{"compound": "cubic perovskite PaRbO3", "method": "r²SCAN+rVV10", "atomic volume [Å³ per atom]": 16.7}
{"compound": "Y247 (Cu7Y2Ba4O15)", "method": "r²SCAN", "atomic volume [Å³ per atom]": 13.3}
{"compound": "Sn3AuBa", "space_group": "I4mm, no. 107", "method": "r²SCAN", "atomic volume [Å³ per atom]": 28.6, "experiment": "volume 27.75 Å³/atom (293 K, diffraction)"}
{"compound": "CrNb8Lu7C16", "space_group": "P-1, no. 2", "method": "r²SCAN", "atomic volume [Å³ per atom]": 12.3}
{"compound": "Rb2Te2", "space_group": "Pbam, no. 55", "method": "r²SCAN+rVV10", "atomic volume [Å³ per atom]": 38.6}
{"compound": "GaCu2Y3", "space_group": "Cmcm, no. 63", "method": "r²SCAN", "atomic volume [Å³ per atom]": 22.3}
{"compound": "NbAgO3", "space_group": "C2/m, no. 12", "method": "r²SCAN", "atomic volume [Å³ per atom]": 14.2, "experiment": "NbAgO3 (Pbcm): volume 12.15 Å³/atom (292 K, diffraction)"}
{"compound": "ZnLaCsS3", "space_group": "Cmcm, no. 63", "method": "r²SCAN+rVV10", "atomic volume [Å³ per atom]": 29.2}
{"compound": "As16S17", "space_group": "P2, no. 3", "method": "HSE06", "atomic volume [Å³ per atom]": 33.7}
{"compound": "YPr7Cs24O24", "space_group": "Cm, no. 8", "method": "r²SCAN0", "atomic volume [Å³ per atom]": 28.1}
{"compound": "Ga2Ca2Se2S3", "space_group": "P-3m1, no. 164", "method": "vdW-DF-cx", "atomic volume [Å³ per atom]": 23.9}
{"compound": "AlBiO3", "space_group": "Pcca, no. 54", "method": "r²SCAN", "atomic volume [Å³ per atom]": 13.3}
{"compound": "Zn2CdZr", "space_group": "P4/mmm, no. 123", "system": "NM calculation", "method": "r²SCAN", "atomic volume [Å³ per atom]": 18.0}
{"compound": "CuMg2Sc", "space_group": "I4/mmm, no. 139", "method": "r²SCAN", "atomic volume [Å³ per atom]": 19.5}
{"compound": "Zn16Hg8Mg7SrSe32", "space_group": "P-42m, no. 111", "method": "HSEsol", "atomic volume [Å³ per atom]": 25.0}
{"compound": "GaTc2Pa", "space_group": "Fm-3m, no. 225", "method": "r²SCAN", "atomic volume [Å³ per atom]": 17.0}